DFT results

rhombohedral Ni3Pb2S2 (R-3m, rhombohedral), In incorporated on the Pb sublattice (InPb) (8-fold site), 1/8 substitution / DFT (r2SCAN) / a-axis lattice constant 5.598 angstrom / unit-cell edge length c 13.61 angstrom / mean dopant–neighbour distance over the 8 closest atoms 2.800 angstrom / relative change in volume per atom -0.932 %
delafossite CuGaO2 (R-3m, rhombohedral) / DFT (r2SCAN) / a-axis lattice constant 2.966 angstrom / unit-cell edge length c 17.15 angstrom [experiment: a = 2.97, c = 17.17 Å (3-layer polytype, powder)]
K4NaCl5 (R-3m) / DFT (PBE) / a-axis lattice constant 4.406 angstrom / unit-cell edge length c 54.32 angstrom / ρ 1.946 g/cm³ / average nearest-neighbor distance 3.104 angstrom / minimum nearest-neighbour distance 2.965 angstrom
B11 TiAg, Hf incorporated on the Ti sublattice (HfTi), Hf doping level: 25% / DFT (PBEsol) / a-axis lattice constant 2.925 angstrom / unit-cell edge length c 8.048 angstrom / mean dopant–neighbour distance over the 12 closest atoms 2.906 angstrom / relative change in volume per atom 3.823 %
C (R-3m), Sb substituting for C, under +0.5% of biaxial strain in the (111) plane, 1 in 32 / DFT (PBEsol) / a-axis lattice constant 2.528 angstrom / unit-cell edge length c 6.434 angstrom / mean dopant–neighbour distance over the 4 closest atoms 1.911 angstrom / relative change in volume per atom 4.597 %
trigonal ordered Hf0.5Zr0.5Se2 (P-3m1, trigonal), Sb incorporated on the Se sublattice (SbSe) (next to 3 Hf), 1/16 substitution / PBE+D3(BJ) / a-axis lattice constant 3.720 angstrom / unit-cell edge length c 12.16 angstrom / mean dopant–neighbour distance over the 3 closest atoms 2.915 angstrom / relative change in volume per atom -0.260 %
orthorhombic ordered Ga0.5Al0.5P0.5Sb0.5 (Pmm2, orthorhombic) / DFT (PBEsol) / a-axis lattice constant 4.091 angstrom / b 4.097 angstrom / unit-cell edge length c 5.807 angstrom
monoclinic ordered MoS0.75Te1.25 (Pm, monoclinic), Br incorporated on the S sublattice (BrS) (site 1 of 3), 1/6 substitution / rev-vdW-DF2 / a-axis lattice constant 5.864 angstrom / b 3.402 angstrom / unit-cell edge length c 13.89 angstrom / mean dopant–neighbour distance over the 3 closest atoms 2.628 angstrom / relative change in volume per atom 0.677 %
VOCl, 2D sheet / DFT (PBEsol) / a-axis lattice constant 3.274 angstrom / b 3.833 angstrom / thickness t measured between outermost atomic centres 4.967 angstrom
tetragonal CoSi2 (I4/mmm, tetragonal), (001) biaxial strain, ε_∥ = -1.2% / DFT (PBE) / a-axis lattice constant 3.743 angstrom / unit-cell edge length c 5.442 angstrom
cubic TiCo4Al (F-43m, cubic) / DFT (PBEsol) / a-axis lattice constant 6.507 angstrom
3R-MoTe2, Fe incorporated on the Mo sublattice (FeMo), Fe doping level: 8.33% / rev-vdW-DF2 / a-axis lattice constant 3.541 angstrom / unit-cell edge length c 21.04 angstrom / mean dopant–neighbour distance over the 6 closest atoms 2.617 angstrom / relative change in volume per atom -0.329 %
rhombohedral HfZrTiS6 (R3, rhombohedral) / r2SCAN+D3(BJ) / a-axis lattice constant 6.184 angstrom / unit-cell edge length c 17.37 angstrom / ρ 4.415 g/cm³ / average nearest-neighbor distance 2.466 angstrom / mean spacing of neighbouring layers 5.791 angstrom
trigonal TiMo3Se3Te5 (P3m1, trigonal), Bi incorporated on the Se sublattice (BiSe) (site 3 of 3), 1/9 substitution / rev-vdW-DF2 / a-axis lattice constant 3.509 angstrom / unit-cell edge length c 27.09 angstrom / mean dopant–neighbour distance over the 3 closest atoms 2.898 angstrom / relative change in volume per atom 1.340 %
rhombohedral Sr5Al9 (R-3m, rhombohedral) / DFT (PBE) / a-axis lattice constant 5.866 angstrom / unit-cell edge length c 35.72 angstrom [experiment: a = 5.881, c = 35.71 Å (diffraction)]
antifluorite Li2S (Fm-3m, cubic), Cl incorporated on the S sublattice (ClS), Cl doping level: 7.69% / DFT (r2SCAN) / a-axis lattice constant 5.702 angstrom / mean dopant–neighbour distance over the 8 closest atoms 2.628 angstrom / relative change in volume per atom 0.590 %